Simulation summary

Within optB86b-vdW, monoclinic Pb₆CdZnSe₈ (space group P2/m, no. 10) (biaxially strained by +3% in the (001) plane) is found to have a calculated minimum direct energy gap of 0.669 eV.
ceria (CeO₂) (space group Fm3̄m, no. 225) (+3% uniaxial strain parallel to [111]) was studied in HSE, where its calculated minimum direct energy gap equals 3.565 eV. Measurements on unstrained CeO2 (cubic fluorite, Fm-3m) find a smallest direct gap of 3.27 eV (powder, UV-vis absorption).
NaMgSb (space group P4/nmm) (-3.6% biaxial strain in the (001) plane, other dimensions held) was studied in PBE+D4 (remark: doubtful: the cell isn't fully relaxed), where its calculated minimum direct energy gap equals 1.243 eV.
cubic lanthanum aluminate (biaxially strained by +2% in the (001) plane) was studied in PBEsol+SOC, where its calculated minimum direct energy gap equals 3.164 eV. In experiments on unstrained LaAlO3 (perovskite, R-3c), the band gap is 5.6 eV.
Within GLLB-SC, a sheet of InTe (+1% biaxial strain in its plane) is found to have a calculated minimum direct energy gap of 2.107 eV.
trigonal Sr₂PbMgNb₂O₉ (space group P3̄m1, no. 164) (at 10 gigapascals) was studied in HSE06@PBE, where its calculated minimum direct energy gap equals 5.016 eV.
Within PBEsol+D3(BJ), orthorhombic InGaAlP₃ (space group Imm2, no. 44) (lattice parameters set to InGaAlAs₃ values) is found to have a calculated minimum direct energy gap of 0.831 eV.
wurtzite zinc selenide (space group P6₃mc, no. 186) (biaxially strained by -2% in the (0001) plane) was studied in GGA-PBE, where its calculated minimum direct energy gap equals 1.196 eV. Measurements on unstrained ZnSe (wurtzite, P63mc) find a band gap of 2.8 eV (300 K, direct).
Within PBE+D3(BJ), W3MoSe8 (space group Pmm2) is found to have a calculated minimum direct energy gap of 1.048 eV.
Within HSE, Sb2S3 (space group R-3m) (-2.4% biaxial strain in the (0001) plane) is found to have a calculated minimum direct energy gap of 0.612 eV. When unstrained Sb2S3 (Pnma) is measured, the smallest direct gap is 1.72 eV (single crystal, direct, optical absorption).
A two-dimensional (2D) nanosheet of SnGeO₄ was studied in HSE, where its calculated minimum direct energy gap equals 4.865 eV.
double perovskite Ba₂ScNbO₆ was studied in GW (G₀W₀@PBEsol), where its calculated minimum direct energy gap equals 4.280 eV.